According to GGA-PBEsol, trigonal intermetallic ZnAgCu (space group P3m1) has an elastic Debye temperature of 280.4 K.

Experimentally, BaS2 (YbS2 type, C2/c) has a density of 3.84 g/cm³ (single crystal, X-ray density, X-ray diffraction). At the GGA-PBEsol level, tetragonal BaS2 (barium sulfide) (space group I4/mmm) shows a density of 4.090 g/cm³, a mean distance to the nearest neighbour of 2.465 Å, a lattice constant a of 4.255 Å and a mean distance from the S site to its first shell of neighbours of 2.104 Å.

According to GGA-PBEsol, orthorhombic Rb3KI4 (rubidium potassium iodide) (space group Cmmm) ((001) plane strained biaxially by -2%) has a volume of 46.1 Å³/atom.

According to GGA-PBEsol, trigonal Cd3Zn3SeTe5 (space group P3m1) (P = 2 GPa) (remark: without LO-TO splitting) has a highest zone-center phonon of 226 cm-1.

At the HSE06 hybrid DFT level, cubic intermetallic Zr2MoRu (space group Fm-3m) shows a computed band gap of 0.00 eV.

According to GGA-PBEsol, monoclinic Cd3Sc3As3SeS2 (space group Cm) (remark: doubtful: it relaxed to a cell whose proportions differ from the given one's by over 8%) has a formation energy of -0.76 eV/atom.

According to Stillinger-Weber (force field), triclinic Zn5CdS2Se4 (space group P1) has a lowest optical phonon at the zone centre (negative if imaginary) of 82.81 cm⁻¹.

As measured, CoPdO2 (R-3m) has a plasma energy of 0.285 eV (along c, at room temperature, from a fit to reflectance spectra, on a single crystal). According to GGA-PBEsol, rhombohedral CoPdO2 (cobalt palladium oxide) (space group R-3m) (lattice fixed to that of RhPdO2) (remark: doubtful: two programs disagree under PBEsol) has a Drude plasma energy (along c) of 0.810 eV and a resistivity times mean free path, ρλ (along c) of 97.18 10⁻¹⁶ Ω m².

Measurements on CuGeO3 (Pmma) find a volume of 11.98 Å³/atom (diffraction). At the HSE06+D3(BJ) level, orthorhombic CuGeO3 (remark: not the ground state) shows a volume of 11.8 Å³/atom.

According to HSE06 hybrid DFT, cubic Mn2CoGe (manganese cobalt germanide) (space group F-43m) (remark: doubtful: the run may have ended in a false, metastable or unconverged electronic or spin state) has a volume of 13.4 Å³/atom.

At the HSE06 hybrid DFT level, CdSe (space group I4/m) shows a lowest optical phonon at the zone centre (negative if imaginary) of 29.91 cm⁻¹.

According to HSE06 hybrid DFT, hexagonal intermetallic VIr3 (space group P63/mmc) (remark: doubtful) has a density of states within about 0.2 eV of the Fermi level of 0.301 states/eV per atom.

According to GGA-PBEsol, monoclinic InGaAlAs3 (indium gallium aluminum arsenide) (space group Cm) has a formation energy of -0.31 eV/atom.

At the HSE06 hybrid DFT level, cubic intermetallic W6IrNi (space group Pm-3) (lattice fixed to that of Nb6IrNi) shows a density of states within about 0.2 eV of the Fermi level of 0.943 states/eV per atom.

According to DFT-LDA, tetragonal HfRu2Sb2 (hafnium ruthenium antimonide) (space group I4/mmm) (remark: without LO-TO splitting) has a highest zone-center phonon of 287 cm-1.

According to DFT-LDA, cubic intermetallic TaPtCuZn (space group F-43m) (remark: doubtful: it includes the strain energy of another functional's geometry) has a formation energy of -0.29 eV/atom.